Compound; Space group; System; Theory; Result; experimental value
In2GaN3; Pm; neutral Ga interstitial, 24-atom supercell, referenced to the pure elements; PET-OMAD-S+D3(BJ) (machine-learned potential); formation energy 4.84 eV; -
HfZr2CN2; Imm2; (010) surface, 9.2 Å film; PBE; density of states within about 0.2 eV of the Fermi level 0.209 states/eV per atom; -
4H-stannic sulfide; -; 2D sheet, 3 ML; RPBE+D3; ionization potential 6.61 eV; SnS2 (P-3m1): ionisation energy = 6.54 eV
TiNbCo4; F-43m; neutral Co on the Ti site, 24-atom supercell; LDA; "mean outward shift of the defect site's first shell of neighbours -0.043 Å; largest shift of a host atom 0.171 Å"; -
Hf2TiSnS8; P2/m; 2D sheet, 1 monolayer; revPBE; ionization potential 6.24 eV; -
FeB-type titanium monosilicide; Pnma; -; PBE; "lattice constant a 6.534 Å; lattice constant b 3.647 Å; lattice constant c 5.006 Å; density 4.229 g/cm³; mean distance to the nearest neighbour 2.487 Å; shortest distance between two atoms 2.406 Å"; a = 6.55, b = 3.64, c = 4.99 Å (published cell of synthetic TiSi, on the paper's own axes), density = 4.32 g/cm³ (X-ray)
stishovite (SiO2); P42/mnm; neutral F interstitial, 24-atom cell; PBE+D3; "net spin moment of the cell 1 μB; largest spin moment on one atom 0.385 μB"; -
PtNi6; C2/m; -; PBEsol; "lattice constant a 10.74 Å; lattice constant b 2.554 Å; lattice constant c 6.112 Å; density 11.63 g/cm³; mean distance to the nearest neighbour 2.448 Å; β of the conventional cell 111.2 °"; -